## orthorhombic WMoSTe₃ (Pmc2₁), +2% biaxial strain in the (001) plane
HSE06@PBE results
remark: doubtful: the step to a band edge, which was taken from another method's bands, may not hold here
computed Eg: 0.90 eV

## rhombohedral HfTi₆C₂N₅ (R3m)
MACE-MPA-0 (machine-learned potential) results
remark: without LO-TO splitting
maximum zone-center phonon frequency (no LO-TO splitting): 679 cm⁻¹

## trigonal AlB₅N₅P (P3m1)
PET-OMAD-S (machine-learned potential) results
remark: doubtful: it includes the strain energy of another functional's geometry
formation energy from the elements: -0.44 eV atom⁻¹

## cubic TiN (F4̄3m)
LDA results
average volume per atom: 11.5 Å^3/atom
experimental value: TiN (Fm-3m): volume 9.49 Å³/atom (diffraction)

## monoclinic Al₃PAsSb (Cm)
PBE+D4 results
average volume per atom: 23.8 Å^3/atom

## rhombohedral Pb₄ZrO₆ (R3̄c)
r²SCAN results
remark: doubtful: it includes the strain energy of another functional's geometry
formation energy from the elements: -1.78 eV atom⁻¹

## monoclinic ordered Mg₀.₅Zn₀.₅O (Cm), Cm order with 44% unlike pairs
PBEsol results
theoretical density: 4.261 g/cc
average distance from each atom to its closest neighbor: 1.969 Å
lattice parameter a: 11.77 Å
length of lattice vector b: 3.269 Å
c lattice constant: 7.621 Å
angle between the a and c axes of the conventional cell: 103.9 °

## hexagonal Ni₇AuIn₄ (P6̄m2), at 4 GPa
PBEsol results
near-Fermi-level density of states (DOS, window half-width ≈ 0.4 eV): 0.656 states/eV per atom

## rhombohedral MgSiCSe (R3m)
MACE-MPA-0 (machine-learned potential) results
formation energy from the elements: 0.11 eV atom⁻¹

## trigonal ordered AlP₀.₅As₀.₅ (P3m1), +2% biaxial strain in the (0001) plane
PBE results
average volume per atom: 22.8 Å^3/atom

## monoclinic Sc₄In₃N₇ (C2/m)
r2SCAN+D3(BJ) results
average volume per atom: 11.8 Å^3/atom

## monoclinic RuNiGeSi (P2₁), -0.5% uniaxial strain along [010]
PBEsol results
lattice parameter a: 4.643 Å
length of lattice vector b: 4.612 Å
c lattice constant: 4.701 Å
theoretical density: 8.594 g/cc
average distance from each atom to its closest neighbor: 2.398 Å
shortest bond length from Si to its first coordination sphere: 2.402 Å